With r2SCAN, we obtain for AgIrCo [I4mm] a lowest optical phonon at the zone centre (negative if imaginary) of 98.78 cm⁻¹. Calculations on In2Zn2MgSe6 [P1] with r2SCAN yield a lowest optical phonon at the zone centre (negative if imaginary) of 46.49 cm⁻¹. With r2SCAN, we obtain for Bi2O2Se [I4/mmm] (at 7.5 GPa) a lowest optical phonon at the zone centre (negative if imaginary) of 74.48 cm⁻¹, a mean lattice thermal conductivity at 300 K of 5.145 W/(m K), a lattice thermal conductivity across the c axis at 300 K of 6.146 W/(m K), a lattice thermal conductivity along the c axis at 300 K of 3.141 W/(m K) and a mean lattice thermal conductivity at 300 K with a single isotope of each element of 5.218 W/(m K). Experiment gives Bi2O2Se (I4/mmm) at ambient pressure a thermal conductivity of 1 W/(m K) (polycrystal, 295 K, measured total). Experiment gives Bi2O2Se (I4/mmm) at ambient pressure a thermal conductivity of 1.74 W/(m K) (single crystal, in the basal plane, 300 K, frequency-domain thermoreflectance) and a thermal conductivity of 0.92 W/(m K) (single crystal, along c, 300 K, frequency-domain thermoreflectance). Calculations on MoTiW2Si4 [Pm] with PBEsol yield a lowest optical phonon at the zone centre (negative if imaginary) of 105.7 cm⁻¹, an electron-phonon coupling constant λ of 0.492 and an electrons' mean free path at 300 K of 3.589 nm. Calculations on Al2MnV [F-43m] with r2SCAN yield a lowest optical phonon at the zone centre (negative if imaginary) of 215.6 cm⁻¹. With HSE06, we obtain for chalcopyrite GaAgS2 [I-42d] (under uniaxial strain of +2.4% in the [110] direction) a lowest optical phonon at the zone centre (negative if imaginary) of 38.85 cm⁻¹. Calculations on SrRhO3 [Imma] with PBEsol yield a lowest optical phonon at the zone centre (negative if imaginary) of 105.3 cm⁻¹. Calculations on Zn3CdSeTe3 [R3m] (at a pressure of 2 GPa) with r2SCAN+D3(BJ) yield a lowest optical phonon at the zone centre (negative if imaginary) of 27.92 cm⁻¹, a mean electronic relative permittivity of 7.433 and a long-wavelength refractive index (mean over directions) of 2.726. With PET-MAD-S 1.6 (machine-learned potential), we obtain for A15 Cr3Pt [Pm-3n] (at 4.5 GPa) a lowest optical phonon at the zone centre (negative if imaginary) of 36.30 cm⁻¹. Calculations on Zn3Cd3SeTe5 [P3m1] (at a pressure of 1.5 GPa) with Stillinger-Weber (force field) yield a lowest optical phonon at the zone centre (negative if imaginary) of 27.66 cm⁻¹. Calculations on GdCuMnGe2 [I-4m2] (-3.6% biaxial strain in the (100) plane) with HISS yield a lowest optical phonon at the zone centre (negative if imaginary) of 86.87 cm⁻¹. Calculations on NaSbSSe [R3m] with PET-OMAD-S (machine-learned potential) yield a lowest optical phonon at the zone centre (negative if imaginary) of 69.60 cm⁻¹. With Stillinger-Weber (force field), we obtain for ordered Hg0.5Cd0.5S [Cm] a lowest optical phonon at the zone centre (negative if imaginary) of 64.96 cm⁻¹. With PBEsol, we obtain for MgZn2In2O6 [R3m] (+2% biaxial strain in the (11-20) plane) a lowest optical phonon at the zone centre (negative if imaginary) of 53.63 cm⁻¹. With PET-OMAD-S (machine-learned potential), we obtain for W5Ta3 [Pmm2] a lowest optical phonon at the zone centre (negative if imaginary) of 108.8 cm⁻¹. With GAM, we obtain for gamma-CuTi [P4/nmm] (-1.2% equibiaxial strain in (100)) a lowest optical phonon at the zone centre (negative if imaginary) of 191.7 cm⁻¹. Calculations on PdNiMg2 [Fm-3m] (with the lattice vectors of Mg2NiCu) with PET-OMat-S (machine-learned potential) yield a lowest optical phonon at the zone centre (negative if imaginary) of 136.3 cm⁻¹. Calculations on BiZnAsSe [R3m] (with the lattice vectors of ZnInAsSe) with optB88-vdW yield a lowest optical phonon at the zone centre (negative if imaginary) of 47.11 cm⁻¹. Calculations on PdRb2F3Cl [Amm2] (+2.25% shear deformation between [001] and [010]) with PBEsol yield a lowest optical phonon at the zone centre (negative if imaginary) of 66.32 cm⁻¹. With rVV10, we obtain for rhombohedral Se [R-3] (at 8 GPa) a lowest optical phonon at the zone centre (negative if imaginary) of 99.89 cm⁻¹. Calculations on Ag2SrSe2 [P-3m1] (with the lattice vectors of SrAg2S2) with SevenNet-0 (machine-learned potential) yield a lowest optical phonon at the zone centre (negative if imaginary) of 63.37 cm⁻¹. Calculations on FeS [P4/nmm] (+2% [100] uniaxial strain, lateral dimensions fixed) with rVV10 yield a lowest optical phonon at the zone centre (negative if imaginary) of 237.5 cm⁻¹. Calculations on CuAuRb2Se2 [C2/m] with PBEsol yield a lowest optical phonon at the zone centre (negative if imaginary) of 24.40 cm⁻¹, a mean electronic relative permittivity of 5.130 and a long-wavelength refractive index (mean over directions) of 2.265. With r2SCAN, we obtain for WRu3Si4 [R3] (+2.25% shear strain between [11-20] and [1-100]) a lowest optical phonon at the zone centre (negative if imaginary) of 137.3 cm⁻¹.